B$_3$ON$_2$F (P2$_1$, no. 4); r2SCAN+rVV10; magnetization M 0.00 μB per atom
WBS$_4$ (001) (P2$_1$, no. 4), against: water; HSE06, as a correction to r2SCAN+rVV10; ionization energy I from DFT-HSE06 5.87 eV; HSE06 electron affinity 3.42 eV
RhBe4Ga (F-43m); r2SCAN meta-GGA; rigidity modulus 134 GPa; Young's modulus of elasticity 320 GPa
Ag$_3$SbSe$_4$ (103) (I-42m, no. 121); r2SCAN+rVV10 (remark: perhaps lowered by a distortion); surface energy 0.39 J/m^2
Re$_2$W$_3$Ba$_3$Cs$_2$O$_{20}$ (I4$_1$/a, no. 88); r2SCAN meta-GGA; rigidity modulus 15 GPa; Young's modulus of elasticity 41 GPa
Zr4Pt13Au3 (C2/m); r2SCAN meta-GGA; density 17.67 g/cm3; E$_{hull}$ (compound itself excluded from the hull) 17 meV per atom; E$_{coh}$ 6.20 eV/atom; electronic density of states at the Fermi level N(E$_F$) 0.18 per eV per atom
RhRu$_3$SrCsAs$_4$ (Pmm2, no. 25); r2SCAN meta-GGA; density 6.91 g/cm3; E$_{hull}$ (compound itself excluded from the hull) 17 meV per atom; E$_{coh}$ 4.53 eV/atom; electronic density of states at the Fermi level N(E$_F$) 0.38 per eV per atom
Ru$_3$W$_4$Ta$_2$Mg$_2$ (I4/mmm, no. 139); r2SCAN meta-GGA; magnetization M 0.00 μB per atom
VPtB3 (Cmcm); DFT (PBEsol); density 10.43 g/cm3; E$_{hull}$ (compound itself excluded from the hull) 159 meV per atom; electronic density of states at the Fermi level N(E$_F$) 0.32 per eV per atom
AlB2-type ZrB2 (P6/mmm), (11-22) surface; r2SCAN meta-GGA; electron work function 3.73 eV [observed: ZrB2 (P6/mmm): work function 3.74 eV (298 K)]
MnCo2Ir6 (Cmcm), (001) surface, slab: large; RPBE; N adsorption energy (RPBE) -0.24 eV; O adsorption energy (RPBE) 0.54 eV; RPBE adsorption energy difference E$_{ads}$(N) − E$_{ads}$(O) -0.78 eV
Ga5SbAs4 (P21); r2SCAN+rVV10; rigidity modulus 44 GPa; Young's modulus of elasticity 110 GPa
WClF$_3$ (Immm, no. 71); r2SCAN meta-GGA; average volume per atom 17.5 Å³ per atom
N$_2$OC$_2$F$_{33}$P$_5$ (R3m, no. 160); DD-r2SCANH; theoretical band gap 12.42 eV
NbSnS$_2$ (R-3m, no. 166); r2SCAN+rVV10; enthalpy of formation -0.89 eV/atom
V$_4$Ga$_3$NiO$_{16}$ (P-1, no. 2); r2SCAN+U; bulk modulus 106 GPa
WMgN$_2$ (R3m, no. 160); r2SCAN meta-GGA; rigidity modulus 202 GPa; Young's modulus of elasticity 486 GPa
ThTl$_2$Te$_3$ (C2/m, no. 12); r2SCAN+rVV10; bulk modulus 31 GPa
gallium(III) sulfide (R-3m, no. 166); HSE06 hybrid DFT; theoretical direct gap E$_g$^dir 1.36 eV [observed: Ga2S3 (monoclinic, Cc): band gap 3.05 eV (single crystal, 300 K, thermoreflectance)]
Cd$_2$AgMgCa$_2$As$_4$ (C2/m, no. 12), neutral vacancy on the calcium sublattice; r2SCAN meta-GGA; change in total supercell magnetisation on introducing a vacancy 0.00 Bohr magnetons
TlCu3S2 (C2/m), (001) surface; the study of adsorption in HSE06 (starting from r2SCAN+rVV10's structures); ΔE$_{ads}$(CO) at the HSE06 level -0.04 eV
ordered In$_{0.2}$Al$_{0.8}$N (I-4, no. 82), temperature: 1600; PET-MAD, by classical dynamics; mean linear thermal expansion coefficient from 300 to 1600 K by molecular dynamics with a universal interatomic potential 6.4 ×10⁻⁶ K⁻¹
Mg$_2$Dy$_{15}$I$_{16}$Cl$_{31}$ (201) (P1, no. 1); r2SCAN+rVV10; surface energy 0.09 J/m^2
K$_{15}$Ga$_7$Al$_8$O$_{28}$NH$_2$F$_3$ (P1, no. 1); HSE06 hybrid DFT; theoretical direct gap E$_g$^dir 4.48 eV; theoretical band gap in the presence of spin-orbit coupling 4.48 eV; density 3.13 g/cm3; E$_{hull}$ (compound itself excluded from the hull) 28 meV per atom
RuBiBa$_2$O$_6$ (10-12) (P6$_3$/mmc, no. 194); r2SCAN meta-GGA (remark: perhaps lowered by a distortion); surface energy 0.59 J/m^2
Bi$_8$Pb$_9$Te$_9$ (010) (Amm2, no. 38); r2SCAN+rVV10; surface energy 0.25 J/m^2
thorium ditelluride (P-62m, no. 189); r2SCAN+rVV10; average volume per atom 31.3 Å³ per atom
celestine (strontium sulfate) (Pnma, no. 62); r2SCAN meta-GGA; average volume per atom 12.8 Å³ per atom [observed: volume 12.78 Å³/atom (diffraction)]
Rh$_5$La$_6$ (P-31m, no. 162); r2SCAN meta-GGA; rigidity modulus 22 GPa; Young's modulus of elasticity 60 GPa
Zr$_6$Ba$_2$BCl$_{17}$ (I4/m, no. 87); r2SCAN+rVV10; density 3.70 g/cm3; E$_{hull}$ (compound itself excluded from the hull) -24 meV per atom; E$_{coh}$ 4.97 eV/atom
Ni3In6Te (Fmm2), (131) surface, no spin; r2SCAN meta-GGA; surface energy 0.58 J/m^2
AgNaGeF$_6$ (P321, no. 150); HSE06 hybrid DFT; theoretical direct gap E$_g$^dir 4.64 eV; theoretical band gap in the presence of spin-orbit coupling 4.52 eV; density 3.87 g/cm3; E$_{hull}$ (compound itself excluded from the hull) 17 meV per atom